compound, space group, system, theory, remark, result, observed
Sr4V3C3Cl4F4, "Cmcm, No. 63", -, r2SCAN, -, volumetric mass density 4.22 g cm⁻³; E_compound − E_competing phases 65 meV per atom; cohesive energy Ec 5.47 eV per atom; density of states at the Fermi level 0.17 per eV per atom, -
Sc4TaV3Ir8Sb8, P-4, -, r2SCAN, -, bulk modulus B 162 GPa, -
CuBe, "P2_13, No. 198", spin-orbit: if heavy, r2SCAN, -, "logarithmic moment ω_log of the Eliashberg spectral function at the r2SCAN level, after any spin-orbit correction 19.8 meV; clean-limit London penetration depth (r2SCAN, with any spin-orbit correction) 36 nm; intrinsic coherence length ξ0 (r²SCAN, SOC-corrected where applicable) 110 nm; superconducting gap variation across the Fermi surface (r2SCAN, SOC-corrected where applicable) 63 %; product λ⟨ω²⟩ of EPC constant and mean square phonon frequency in r2SCAN, with any SOC correction 789 meV²", -
MnSe, P63/mmc, -, HSE06, -, net spin moment 0.00 μB/atom, -
Cs2BeSnTe4, "C2/c, No. 15", temperature: 300, r2SCAN, -, lattice thermal conductivity κL in the c direction at room temperature from the phonon BTE with the r2SCAN functional 0.21 W/m·K, -
Ta3Be2GaC, "Fd-3m, No. 227", -, PBEsol, -, E_f -0.41 eV per atom, -
PF3, P63mc, -, HSE06+D3, -, calculated smallest valence-to-conduction band separation at the same k-point 7.56 eV; volumetric mass density 1.92 g cm⁻³, -
Sc3SiSe2, "Immm, No. 71", -, r2SCAN+rVV10, -, volumetric mass density 4.37 g cm⁻³; E_compound − E_competing phases -1 meV per atom; cohesive energy Ec 5.37 eV per atom; density of states at the Fermi level 0.31 per eV per atom, -
(SF3)(BF4), Cmc21, -, r2SCAN+rVV10, -, atomic volume 14.7 Å³ per atom, (SF3)(BF4) (Pnma): volume 13.77 Å³/atom (diffraction)
ZnBe31O32, "P-4m2, No. 115", -, r2SCAN, -, bulk modulus B 222 GPa, -
HgCd2(211) slab, "I4/mmm, No. 139", -, r2SCAN+rVV10, -, surface energy σ 0.71 J m⁻², -
Ga3Ge2As2, "Cm, No. 8", -, PBEsol, -, atomic volume 22.8 Å³ per atom, -
FeGa2N3, "Cmc2_1, No. 36", -, r2SCAN, without LO-TO splitting, maximum zone-center phonon frequency (no LO-TO splitting) 688 cm-1, -
Ta2CAs2, R-3m, -, vdW-DF3-opt2, -, atomic volume 15.9 Å³ per atom, -
CdGa4ON4, Cmc21, temperature: 300, "Boltzmann equation in PET-MAD, on a structure that the potential relaxed and DFT didn't", -, "average phonon thermal conductivity at room temperature from Boltzmann transport with an ML potential 31.13 W/m·K; average isotopically pure lattice thermal conductivity at room temperature (BTE, machine-learning potential) 34.52 W/m·K; mean ratio of phonon linewidth to phonon frequency at room temperature from the Boltzmann equation with MLIP force constants 0.48 %; κC/(κP + κC) at room temperature (phonon BTE, ML potential) 0.71 %; 4ph share of the total scattering rate of heat-carrying phonons at room temperature (phonon BTE with an ML potential) 5.3 %; MFP below which phonons contribute 50% of κ_lat at room temperature (ML potential, BTE) 60.6 nm", -
NaInSb4, "Pnma, No. 62", "temperature: 600, bands: hse06, carriers: electrons, doping: 19", perturbation theory (r2SCAN), -, electronic relative permittivity εel provided to AMSET 13.0, -
Li2Rh3Al5, "I4/m, No. 87", -, PBEsol, -, atomic volume 13.3 Å³ per atom, -
Sr2ZrNbO6, "C2/m, No. 12", -, "a learned potential, harmonic, on a structure that the potential relaxed and DFT didn't", -, "lowest Γ-point optical phonon frequency from a machine-learned potential (negative if imaginary) 67 cm-1; MLIP highest zone-center phonon frequency without the non-analytical correction 747 cm-1; MLIP-predicted frequency of the softest cell-doubling mode (negative for an unstable mode) -62 cm-1; largest imaginary phonon frequency from a machine-learning potential (given as negative, 0 if none) -62 cm-1; maximum phonon frequency (machine-learning potential) 747 cm-1", -
CsRbAgTaTe4, "P-1, No. 2", -, r2SCAN+rVV10, -, atomic volume 38.4 Å³ per atom, -
Lu2Cu6In3GaO12, "P-31m, No. 162", "temperature: 300, grain: 50", "Boltzmann equation in PET-MAD, on a structure that the potential relaxed and DFT didn't", -, "largest principal value of the lattice thermal conductivity tensor at room temperature (machine learning interatomic potential, phonon BTE) 12.10 W/m·K; Boltzmann-transport lattice thermal conductivity κl along the poorest-conducting direction at room temperature from a machine-learned force field 8.51 W/m·K; lattice thermal conductivity anisotropy ratio κ_max/κ_min at room temperature (BTE, machine-learned potential) 1.42; average isotopically pure lattice thermal conductivity at room temperature (BTE, machine-learning potential) 11.01 W/m·K; mean ratio of phonon linewidth to phonon frequency at room temperature from the Boltzmann equation with MLIP force constants 1.62 %; κC/(κP + κC) at room temperature (phonon BTE, ML potential) 3.65 %", -
Co4Al2O9(0001) slab, "P-3c1, No. 165", no spin, r2SCAN, -, surface energy σ 2.25 J m⁻², -
Cr9C7N2(130) slab, "Immm, No. 71", -, r2SCAN, -, surface energy σ 1.94 J m⁻², -
CuAu-ordered Ga0.5Al0.5N, -, temperature: 300, Boltzmann equation in the hybrid HSE06, -, "directionally averaged HSE06 κL at room temperature 149.0 W/m·K; HSE06-BTE phonon thermal conductivity at room temperature, minimised over all directions 122.83 W/m·K; κL,max/κL,min at room temperature (HSE06, BTE) 1.32; average fractional linewidth Γ/ω at room temperature from the HSE06 phonon BTE 0.33 %; ratio of coherences' conductivity κC to total lattice thermal conductivity at room temperature (Boltzmann equation, HSE06) 0.04 %", -
KCr3S3, Fmmm, -, r2SCAN, -, 555 nm reflectivity contrast between light polarizations 6 points, -
Ca4ZrTi3Si4O20, "P-1, No. 2", -, PBE0, -, net spin moment 0.00 μB/atom, -
LaNiBi, F-43m, -, r2SCAN, -, calculated smallest valence-to-conduction band separation at the same k-point 0.88 eV, -
Li5Ag4Sb3(102) slab, "I-4m2, No. 119", -, r2SCAN, -, surface energy σ 0.51 J m⁻², -
ErNi6Si4, "P-6m2, No. 187", -, "phonons alone in r2SCAN, at 300 K", -, electronic mean free path ℓ at room temperature calculated with r²SCAN 8.0 nm, -
ScAlN2, Pmc21, -, r2SCAN, -, E_f -1.71 eV per atom, -
NaGa4N4H(11-20) slab, "P3m1, No. 156", -, r2SCAN, -, surface energy σ 1.68 J m⁻², -
SnS2, "I-42d, No. 122", -, HSE06+D3, -, calculated smallest valence-to-conduction band separation at the same k-point 2.79 eV; volumetric mass density 3.93 g cm⁻³; E_compound − E_competing phases 115 meV per atom, "SnS2 (CdI2 type (C6), P-3m1): smallest direct gap 2.88 eV (direct transition, optical absorption); SnS2 (α): density 4.5 g/cm³"
Cs3GaS3, "C2/m, No. 12", -, r2SCAN, -, E_f -1.33 eV per atom, -